First-principles data

ScCu4In in F-43m (+1.6% uniaxial strain along [001]) was studied in HSE06, where its lowest q = 0 optical phonon frequency ν_opt (minus sign if imaginary) equals 99.12 cm-1.
HfZn₂Ge in P4/mmm was studied in PET-MAD-S 1.6 (machine-learned potential), where its lowest q = 0 optical phonon frequency ν_opt (minus sign if imaginary) equals 81.26 cm-1.
brownmillerite-type Sr₂In₂O₅ was studied in r2SCAN, where its lowest q = 0 optical phonon frequency ν_opt (minus sign if imaginary) equals 76.03 cm-1, its direction-averaged optical dielectric constant equals 3.860 and its polarization-averaged long-wavelength refractive index equals 1.965.
VCoSi in F4̄3m (+1.6% biaxial strain in the (001) plane) was studied in r2SCAN, where its lowest q = 0 optical phonon frequency ν_opt (minus sign if imaginary) equals 291.1 cm-1, its orientation-averaged phonon thermal conductivity at 300 K equals 52.72 W/(m·K), its κph(300 K) perpendicular to the c axis equals 50.98 W/(m·K), its c-axis lattice thermal conductivity at 300 K equals 56.21 W/(m·K) and its mean phonon thermal conductivity κph at 300 K, excluding phonon-isotope scattering equals 53.56 W/(m·K).
Ag₂HgSnS₂Se₂ in Fmm2 was studied in PBEsol, where its lowest q = 0 optical phonon frequency ν_opt (minus sign if imaginary) equals 19.45 cm-1, its orientation-averaged phonon thermal conductivity at 300 K equals 0.612 W/(m·K) and its mean phonon thermal conductivity κph at 300 K, excluding phonon-isotope scattering equals 0.613 W/(m·K).
C38-type MnAlGe (at 15 GPa) was studied in HSE06 (remark: doubtful), where its lowest q = 0 optical phonon frequency ν_opt (minus sign if imaginary) equals 125.1 cm-1.
Within PBEsol, Zr₂CdN in Cmcm is found to have a lowest q = 0 optical phonon frequency ν_opt (minus sign if imaginary) of 64.06 cm-1.
Ag₄CaAs₂ in R3̄m (on the lattice of Ag4CaSb2) was studied in PET-OMat-S (machine-learned potential), where its lowest q = 0 optical phonon frequency ν_opt (minus sign if imaginary) equals -28.93 cm-1.
GaAl3N4 in R3m was studied in r2SCAN+D3(BJ), where its lowest q = 0 optical phonon frequency ν_opt (minus sign if imaginary) equals 131.3 cm-1, its direction-averaged optical dielectric constant equals 4.496, its polarization-averaged long-wavelength refractive index equals 2.120 and its extraordinary minus ordinary refractive index equals -0.003.
Within PBEsol, Sr2STe in P4/mmm is found to have a lowest q = 0 optical phonon frequency ν_opt (minus sign if imaginary) of 52.73 cm-1.
Mo₃Rh₂Cu₃ in P4̄m2 was studied in PET-OMat-S (machine-learned potential), where its lowest q = 0 optical phonon frequency ν_opt (minus sign if imaginary) equals 98.47 cm-1.
Within r2SCAN, BaV₂F₆ in P3̄1m (remark: not the ground state) is found to have a lowest q = 0 optical phonon frequency ν_opt (minus sign if imaginary) of 72.13 cm-1.
Within PBEsol, Ti₂Ni₂Cu₂InAl in P4̄m2 is found to have a lowest q = 0 optical phonon frequency ν_opt (minus sign if imaginary) of 63.09 cm-1, a basal-plane ρe-ph at 300 K of 34.73 uOhm cm, a phonon-limited resistivity along the c axis at 300 K of 39.74 uOhm cm, a λep of 0.273 and an electron mean free path at 300 K of 5.265 nm.
Within rVV10, BiInSe3 in R3m (at 3 GPa) is found to have a lowest q = 0 optical phonon frequency ν_opt (minus sign if imaginary) of 48.18 cm-1.
Within PET-OMAD-S (machine-learned potential), LiBeP in R3̄m is found to have a lowest q = 0 optical phonon frequency ν_opt (minus sign if imaginary) of 128.2 cm-1.
Within r2SCAN, HfMo₂O in Cmmm is found to have a lowest q = 0 optical phonon frequency ν_opt (minus sign if imaginary) of -110.8 cm-1.
Within N12, Ba2IrZnN in P4/mmm (+2% uniaxial strain along [110], other dimensions held) is found to have a lowest q = 0 optical phonon frequency ν_opt (minus sign if imaginary) of -37.85 cm-1.
Within PBEsol, α-quartz GeO₂ (+0.8% uniaxial strain along [1-100]) is found to have a lowest q = 0 optical phonon frequency ν_opt (minus sign if imaginary) of 112.5 cm-1, a direction-averaged optical dielectric constant of 3.200 and a polarization-averaged long-wavelength refractive index of 1.789. When unstrained GeO2 (P42/mnm) is measured, the electronic permittivity is 4.1 (in the basal plane). When unstrained GeO2 (quartz, P3121) is measured, the refractive index is 1.735.
Cs3CuF6 in P-1 was studied in PBEsol, where its lowest q = 0 optical phonon frequency ν_opt (minus sign if imaginary) equals 32.54 cm-1.
W₄S₅Se₃ in P3m1 (at 0.5 GPa) was studied in r2SCAN+D3(BJ), where its lowest q = 0 optical phonon frequency ν_opt (minus sign if imaginary) equals 17.92 cm-1.
La2Ga2AlAs5 in I-4m2 was studied in PBEsol, where its lowest q = 0 optical phonon frequency ν_opt (minus sign if imaginary) equals -37.96 cm-1.
Sr₂Ag₂Al in Immm was studied in HSE06, where its lowest q = 0 optical phonon frequency ν_opt (minus sign if imaginary) equals 75.24 cm-1.
Within r2SCAN, MgZn₄S₄Se in R3m is found to have a lowest q = 0 optical phonon frequency ν_opt (minus sign if imaginary) of 43.19 cm-1, a direction-averaged optical dielectric constant of 5.223, a polarization-averaged long-wavelength refractive index of 2.285 and an extraordinary minus ordinary refractive index of -0.022.
Within PBEsol, Be3HgTe4 in P-43m is found to have a lowest q = 0 optical phonon frequency ν_opt (minus sign if imaginary) of 50.38 cm-1 and an extraordinary minus ordinary refractive index of 0.000.